First-principles data

When a 2D sheet of tolbachite (copper(II) chloride) (space group C2/m) (number of layers: 1) is calculated with LDA+U, the maximum site-projected spin moment is 0.549 μ_B.

We ran DFT-LDA on a Bi_{Sn} center in zinc metastannate (space group R32) (substituted fraction x = 1/8) and found that its maximum site-projected spin moment is 0.149 μ_B.

We ran HSE03 on TiTa2NbO8 (space group Imm2) (remark: doubtful) and found that its maximum site-projected spin moment is 0.613 μ_B.

When Sc3Hf2ZrFeTe2 (space group Amm2) is calculated with r²SCAN (remark: doubtful), the maximum site-projected spin moment is 1.769 μ_B.

We ran GGA-PBEsol on Rb4AgFeF8 (space group C2/m) (remark: not the ground state; doubtful: the moment doesn't fit the electron count, so bands are partly filled on this k-mesh) and found that its maximum site-projected spin moment is 3.709 μ_B.

Experiment gives K2ReCl6 (Fm-3m) an ordered moment of 2.7 μB (for Re, neutron diffraction). We ran GGA-PBE on cubic potassium hexachlororhenate (remark: not the ground state; doubtful) and found that its maximum site-projected spin moment is 2.199 μ_B.

We ran HSE on Gd2LuScO6 (space group P21/c) and found that its maximum site-projected spin moment is 6.866 μ_B.

We ran GGA-PBE on a neutral Ba vacancy in orthorhombic BaCl2 (space group Pnma) (24-atom cell) (remark: doubtful) and found that its maximum site-projected spin moment is 0.239 μ_B.

We ran DFT-LDA on a Ga_{V}⁰ center in Sr2GaVO6 (space group Fm-3m) (40 atoms per supercell) and found that its maximum site-projected spin moment is 0.000 μ_B.

We ran GGA-PBE on a V_{Cd}⁰ center (next to 4 Se) in ordered CdSe0.5S0.5 (space group P-4m2) (24 atoms per supercell) and found that its maximum site-projected spin moment is 0.003 μ_B.

When chromium tantalate (space group I41md) is calculated with GGA-PBE, the maximum site-projected spin moment is 3.005 μ_B.

When NiTiO3 (R-3) is measured, the ordered moment is 2.25 μB (ilmenite, for Ni). We ran r²SCAN on ilmenite nickel titanate (space group R-3) (remark: not the ground state) and found that its maximum site-projected spin moment is 1.611 μ_B.

We ran GGA-PBEsol on the europium telluride(001) surface (space group Fm-3m) (15.9 Å slab) and found that its maximum site-projected spin moment is 6.629 μ_B.

When In substituting for Mo in a sheet of WMoS4 (under +1% of biaxial strain in its plane, 25% In) is calculated with rSCAN, the maximum site-projected spin moment is 0.342 μ_B.

In the lab, CoCl2 (rhombohedral, R-3m) shows an ordered moment of 3.1 μB (for Co, neutron diffraction). When cobalt chloride (space group P-3m1) is calculated with LDA (VWN)+U, the maximum site-projected spin moment is 2.663 μ_B.

We ran HSE on tetragonal europium titanate and found that its maximum site-projected spin moment is 6.682 μ_B.

We ran r2SCAN+rVV10 on a 2D sheet of TiCrI6 (space group R3) (number of layers: 1) and found that its maximum site-projected spin moment is 3.144 μ_B.

Measurements on FePS3 (C2/m) find an ordered moment of 4.52 μB (monoclinic layered, single crystal, for Fe, 2 K, single-crystal neutron diffraction). When iron phosphorus trisulfide (space group C2/m) is calculated with GGA-PBE, the maximum site-projected spin moment is 3.181 μ_B.

When the BaCuF4(010) surface (space group Cmc21) (7.1 Å slab) is calculated with RPBE (remark: doubtful), the maximum site-projected spin moment is 0.182 μ_B.

We ran GGA-PBEsol on ZnNi3O4 (space group R-3m) and found that its maximum site-projected spin moment is 1.303 μ_B.

When a 2D sheet of nickel gallium sulfide (space group P-3m1) (number of layers: 1) is calculated with vdW-DF-cx (remark: not the ground state; doubtful: the cell isn't fully relaxed), the maximum site-projected spin moment is 0.903 μ_B.

We ran GGA-PBEsol on the (001) surface of RhCo2 (space group Immm) (7.7 Å film) and found that its maximum site-projected spin moment is 1.910 μ_B.

We ran r2SCAN+rVV10 on a 2D sheet of chromium(II) bromide (space group C2/m) (2-layer) (remark: not the ground state) and found that its maximum site-projected spin moment is 3.553 μ_B.

When an In_{Ti} center in Sr2HfTiO6 (space group I4/m) (substituted fraction x = 1/4) is calculated with GGA-PBEsol, the maximum site-projected spin moment is 0.090 μ_B.

When the MgNiF4(100) surface (space group Cmmm) (13.2 Å slab) is calculated with GGA-PBEsol, the maximum site-projected spin moment is 1.727 μ_B.

We ran GGA-PBE on V2CoNiSi2 (space group R3m) and found that its maximum site-projected spin moment is 0.545 μ_B.

When ZnVF5 (space group C2/c) is calculated with r²SCAN, the maximum site-projected spin moment is 1.872 μ_B.

When Fe2Se3O9 (space group P63/m) is calculated with GGA-PBEsol (remark: not the ground state), the maximum site-projected spin moment is 3.696 μ_B.

When the (010) surface of Li2MnO2F (space group Cc) (4.4 Å film) is calculated with LDA+U, the maximum site-projected spin moment is 3.752 μ_B.

When a sheet of Cd2FeCoBr8 is calculated with GGA-PBE, the maximum site-projected spin moment is 3.560 μ_B and the mixing enthalpy ΔH_mix with respect to CdFeBr4 and CdCoBr4 in the same 2D structure is -0.097 meV/atom.

We ran DFT-LDA on TiVO3 (space group R3c) and found that its maximum site-projected spin moment is 1.117 μ_B.

We ran GGA-PBE on Sb substituting for Sn in a sheet of HfSnMoS6 (1 in 4) (remark: doubtful) and found that its maximum site-projected spin moment is 0.746 μ_B.